Task: estimate the r2SCAN meta-GGA result for BaPtSO₆ [P312, #149].
Answer: average volume per atom 13.5 Å³ per atom

Q: What does PET-OMat-S (machine-learned potential) give for Ti3InN [Pm-3m]?
A: The average volume per atom is 14.9 Å³ per atom.

Task: estimate the HSE06 hybrid DFT result for ordered MgS₀.₅Se₀.₂₅Te₀.₂₅ [I-42m, #121].
Answer: average volume per atom 26.0 Å³ per atom

In the lab, TiO2 (P42/mnm) shows a volume of 10.39 Å³/atom (diffraction).
Q: What does HSE06 hybrid DFT give for TiO2 [I4/mmm]?
A: The average volume per atom is 24.7 Å³ per atom.

Q: What does DFT (PBEsol) give for Ta₂NbGa₂ [P4/mbm, #127]?
A: The average volume per atom is 16.3 Å³ per atom.

In experiments on unstrained As2Se3 (C2/m), the volume is 23.13 Å³/atom (diffraction).
Task: estimate the PET-OMat-S+D3(BJ) (machine-learned potential) result for As2Se3 [C2/m] (-1.5% uniaxial strain along [100]).
Answer: average volume per atom 23.0 Å³ per atom

Task: estimate the SevenNet-0 (machine-learned potential) result for Na3TaSe3S [Cm].
Answer: average volume per atom 31.7 Å³ per atom

Task: estimate the DFT (PBEsol) result for WMoSn [I4/mmm] (at 1.5 GPa).
Answer: average volume per atom 18.2 Å³ per atom

Task: estimate the mBEEF result for CaHfNi₂ [P4/mmm, #123].
Answer: average volume per atom 17.9 Å³ per atom

Q: What does PET-OMat-S (machine-learned potential) give for TiPSe [Immm, #71]?
A: The average volume per atom is 16.8 Å³ per atom.

Task: estimate the HSE06 hybrid DFT result for ordered GaP₀.₆Sb₀.₄ [R3m, #160] (+0.8% uniaxial strain along [11-20]).
Answer: average volume per atom 23.7 Å³ per atom

Task: estimate the r2SCAN-L result for ordered Rb₀.₅K₀.₅HCl₂ [I422, #97].
Answer: average volume per atom 24.2 Å³ per atom

Task: estimate the HSE12s result for Zr₂PdNiCu₂In₂ [P-4m2, #115].
Answer: average volume per atom 16.5 Å³ per atom

Task: estimate the DFT (PBEsol) result for IrN2 [P21/c] (+2.4% uniaxial strain along [010]).
Answer: average volume per atom 9.2 Å³ per atom

Task: estimate the PET-OMat-S+D3(BJ) (machine-learned potential) result for ordered CuGaSe₁.₅S₀.₅ [C2, #5].
Answer: average volume per atom 20.8 Å³ per atom

Task: estimate the DFT (PBEsol) result for Mg2ZnIn2Se6 [P1].
Answer: average volume per atom 26.6 Å³ per atom

Task: estimate the r2SCAN meta-GGA result for La2NiPd [P4/mmm].
Answer: average volume per atom 23.3 Å³ per atom

Q: What does r2SCAN meta-GGA give for NbNiGe [I4/mmm, #139]?
A: The average volume per atom is 14.3 Å³ per atom.

Q: What does DFT (PBEsol) give for MgCd2HgTe4 [Amm2]?
A: The average volume per atom is 34.0 Å³ per atom.

Q: What does optB88-vdW give for HgSbP [P3m1, #156]?
A: The average volume per atom is 30.9 Å³ per atom.

Q: What does r2SCAN+D3(BJ)+SOC give for ordered Sc₀.₃₇₅In₀.₃₇₅Ga₀.₂₅N [P2/m, #10] (-2.4% biaxial strain in the (010) plane)?
A: The average volume per atom is 10.9 Å³ per atom.

Task: estimate the HSE06+D3 result for Sr₂SBr₂ [C2/m, #12].
Answer: average volume per atom 33.2 Å³ per atom

Task: estimate the HSE06 hybrid DFT result for HfTa2Cu [P4/mmm].
Answer: average volume per atom 17.6 Å³ per atom

Task: estimate the DFT (PBEsol) result for Sc₆In₂GaS₃ [C2/m, #12].
Answer: average volume per atom 19.7 Å³ per atom